Computed values

Task: estimate the r2SCAN result for a scandium atom occupying a titanium lattice site (Sc_Ti) in ordered Hf0.5Ti0.5Zn [P4/mmm] (on 1 of 8 sublattice sites).
Answer: energy of substitution -0.15 eV

Q: What does PBEsol give for Cu2ZnGeTe4 [I-4]?
A: The theoretical energy gap between occupied and unoccupied states is 0.000 eV and the theoretical widest gap in the density of states around EF is 0.370 eV.

Q: What does BLYP give for the (110) surface plane of Ir5Rh [Amm2] (6.9 Å thin film)?
A: The average DOS within approximately ±0.2 eV of the Fermi level is 1.295 states/eV per atom.

Q: What does HISS give for LaY2InO [P4/mmm]?
A: The average DOS within approximately ±0.4 eV of the Fermi level is 0.580 states/eV per atom.

Task: estimate the TASK result for a selenium atom occupying a nitrogen lattice site (Se_N) (5-fold site) in Rb2N3I [P4/mbm] (on 1 of 12 sublattice sites).
Answer: theoretical widest gap in the density of states around EF 3.139 eV and theoretical energy gap between occupied and unoccupied states 0.440 eV

Task: estimate the r2SCAN result for a germanium atom occupying a tin lattice site (Ge_Sn) in orthorhombic cadmium stannate (on 1 of 4 sublattice sites).
Answer: energy of substitution 0.39 eV

Task: estimate the WC result for NaMg2AlSe4 [I-42m].
Answer: polycrystalline shear modulus in the Voigt-Reuss-Hill approximation 11.27 GPa, Young's modulus E in the Hill approximation 30.70 GPa, elastic constant C11 65.55 GPa, elastic constant C12 33.71 GPa, elastic constant C13 36.57 GPa and elastic constant C33 33.25 GPa

Task: estimate the HSE06 result for Cu8Sb [I4/mmm].
Answer: theoretical band-gap energy 0.00 eV

Q: What does r²SCAN+SOC give for a mercury atom occupying a gold lattice site (Hg_Au) in Au3In4 [I-43d] (on 1 of 12 sublattice sites) (remark: doubtful: it includes the strain energy of another functional's geometry)?
A: The energy of substitution is 0.47 eV.

Q: What does r2SCAN give for a silicon atom occupying a gallium lattice site (Si_Ga) (site 3 of 4) in Ga2AlAsSb2 [Pm] (on 1 of 8 sublattice sites) (remark: doubtful)?
A: The energy of substitution is 1.46 eV.

Q: What does r2SCAN give for the (10-11) surface plane of Pt2PdIn4 [R-3m] (7.2 Å thin film)?
A: The avg. NN distance rNN is 2.707 angstrom, the slab thickness between the outermost nuclei is 5.534 angstrom and the shortest nearest-neighbor distance is 2.684 angstrom.

Q: What does r2SCAN give for an arsenic atom occupying a silicon lattice site (As_Si) (next to 3 Co and 1 Ni) in TaCoNiSi3 [R3m] (on 1 of 12 sublattice sites)?
A: The average DOS within approximately ±0.4 eV of the Fermi level is 0.333 states/eV per atom.

Q: What does vdW-DF3-opt2 give for the (100) surface of BaAu2Sn2 [P4/nmm] (7.1 Å film) (remark: doubtful)?
A: The average DOS within approximately ±0.2 eV of the Fermi level is 0.741 states/eV per atom.

Q: What does r²SCAN+D3(BJ) give for a neutral sulfur-on-tin antisite defect (S_Sn) (site 2 of 2) in Zr2Sn3S10 [P-3m1] (45-atom supercell)?
A: The avg. 1NN radial relaxation around the defect (+ outward, − inward) is -0.093 angstrom and the largest host-atom relaxation distance is 0.097 angstrom.

Q: What does PBEsol give for a lanthanum atom occupying a strontium lattice site (La_Sr) in Sr-åkermanite (strontium magnesium disilicate) [P-421m] (on 1 of 8 sublattice sites)?
A: The theoretical widest gap in the density of states around EF is 4.448 eV and the theoretical energy gap between occupied and unoccupied states is 0.000 eV.
Experimentally, undoped Sr2MgSi2O7 (P-421m) has an optical gap of 7.0 eV (roughly, between 10 K and room temperature, from the excitation spectra of Eu²⁺).

Q: What does r2SCAN give for Y3Ru2Al9 [Immm]?
A: The average DOS within approximately ±0.4 eV of the Fermi level is 0.380 states/eV per atom.

Task: estimate the LDA result for Ta2IrCo2 [P4/mbm].
Answer: average DOS within approximately ±0.4 eV of the Fermi level 0.878 states/eV per atom

Task: estimate the PET-MAD-S 1.6 (machine-learned potential) result for TiSnS4 [P21/c].
Answer: average volume per atom 19.4 Å³/atom

Q: What does r2SCAN give for the (110) surface plane of MgNb2Rh3 [P4/mmm] (8.2 Å thin film)?
A: The surface energy γ is 2.11 J/m^2.

Task: estimate the HSE06 result for the (001) surface plane of ordered Ge0.25Si0.75 [Pmmn] (hydrogen-terminated film, 10.9 Å thick).
Answer: ionization energy 5.29 eV

Task: estimate the HSE06 result for the (11-20) surface plane of LaRhCuZn [R3m] (8.5 Å thin film) (remark: doubtful: it includes the strain energy of another functional's geometry).
Answer: surface energy γ 1.12 J/m^2

Task: estimate the HSE06 result for the (010) surface plane of SrZnSn2 [P21/m] (9.0 Å thin film) (remark: doubtful: it includes the strain energy of another functional's geometry).
Answer: surface energy γ 0.56 J/m^2

Q: What does r2SCAN give for Ba4ZrTa3O12 [R-3m]?
A: The average volume per atom is 14.8 Å³/atom.

Task: estimate the mBEEF result for a niobium atom occupying a selenium lattice site (Nb_Se) in Li4SeO5 [C2/c] (on 1 of 4 sublattice sites).
Answer: theoretical widest gap in the density of states around EF 3.432 eV and theoretical energy gap between occupied and unoccupied states 0.000 eV